crystal; symmetry; system; theory; remark; calculated band gap [eV]; measured
antifluorite lithium sulphide; -; (111)-oriented surface, 16.5 Å film; HSE03; -; 4.20; -
disilicon dinitride oxide; Cmc2_1, #36; (110)-oriented surface, 4.7 Å film; PBE; -; 3.84; -
GeTiO4; Cmmm, #65; -; PBE; -; 1.20; -
ordered Hf0.5Zr0.5O2; Pc, #7; (010)-oriented surface, 10.5 Å film; PBE0@PBE; -; 6.56; -
YLu2ScO6; R3, #146; -; HSEsol; -; 5.83; -
LiF; Fm-3m; -; GW (G0W0@PBEsol); -; 13.58; band gap = 14.0 eV (rock-salt, approximate)
TiSi; Cmmm; (100) surface, 7.3 Å film; LDA (VWN); -; 0.00; bulk TiSi (Pnma): band gap = 0 eV (metallic, no gap)
chalcopyrite-type zinc silicon diphosphide; -; -; GLLB-SC; -; 2.32; band gap = 2.1 eV (chalcopyrite)
TiCrSi2; Imm2; (100) surface, 4.4 Å film; PBEsol; doubtful; 0.00; -
Ge2N2O; Imm2, #44; (110)-oriented surface, 8.8 Å film; HSE06; -; 2.97; -
bulk Janus 3R-MoSSe; -; free-standing 2D crystal, 2 layers; LDA; -; 0.85; MoSSe (P3m1): band gap = 1.96 eV (film, 1 layer, 13 K, scanning tunnelling spectroscopy)
LiH2OBr; Cmcm, #63; -; HSE06@PBE; -; 5.81; -